Calculated properties

r²SCAN run on double perovskite La2MgTiO6 finished: lattice constant a = 5.558 Å, lattice constant b = 5.588 Å, lattice constant c = 9.624 Å, cell angle β = 125.19 degrees; vs observed: a = 5.564 Å (powder XRD, on the paper's own axes)
rVV10 run on V2AlC MAX phase [P63/mmc] finished: lattice constant a = 2.913 Å, lattice constant c = 13.165 Å; vs observed: a = 2.914, c = 13.19 Å (211 MAX phase)
PBEsol run on AlB2-type MgB2 [P6/mmm, hexagonal] finished: lattice constant a = 3.065 Å, lattice constant c = 3.496 Å; vs observed: a = 3.087, c = 3.521 Å (polycrystal, 298 K, sintered 660 C 12 h then 1100 C 0.5 h, XRD Rietveld refinement)
HSE06 run on corundum-type Mg4Ta2O9 finished: lattice constant a = 5.153 Å, lattice constant c = 14.027 Å; vs observed: a = 5.161, c = 14.043 Å
HSE06 run on Y5Si3 [P63/mcm] finished: lattice constant a = 8.436 Å, lattice constant c = 6.375 Å; vs observed: a = 8.42 Å
revTPSS run on calcium magnesium silicide (CaMgSi) [Pnma, orthorhombic] finished: lattice constant a = 7.434 Å, lattice constant b = 4.422 Å, lattice constant c = 8.280 Å; vs observed: a = 7.482, b = 4.432, c = 8.313 Å (on the paper's own axes)
optB86b-vdW run on lacunar spinel GaV4Se8 [F-43m, cubic] finished: lattice constant a = 10.153 Å; vs observed: a = 10.141 Å (cubic lacunar spinel, powder, 300 K, x-ray diffraction)
LAK run on Hg7InS6Cl5 [P-1, triclinic] finished: lattice constant a = 7.624 Å, lattice constant b = 10.776 Å, lattice constant c = 14.112 Å, cell angle α = 109.64 degrees, cell angle β = 105.51 degrees, cell angle γ = 93.37 degrees
revTPSS run on bixbyite La2O3 finished: lattice constant a = 11.367 Å; vs observed: a = 11.38 Å (bixbyite type)
HSE06+D3 run on α-NiS [P6_3/mmc, hexagonal] (remark: D3 may have made this false) finished: lattice constant a = 3.437 Å, lattice constant c = 5.474 Å; vs observed: a = 3.44 Å (high-temperature form, NiAs type)
LDA run on rutile-type OsO2 finished: lattice constant a = 4.419 Å, lattice constant c = 3.164 Å; vs observed: a = 4.51, c = 3.19 Å (tetragonal)
SCAN run on CuSO4 [Pnma, orthorhombic] finished: lattice constant a = 8.391 Å, lattice constant b = 6.627 Å, lattice constant c = 4.824 Å; vs observed: a = 8.39, b = 6.69, c = 4.83 Å (diffraction, on the paper's own axes)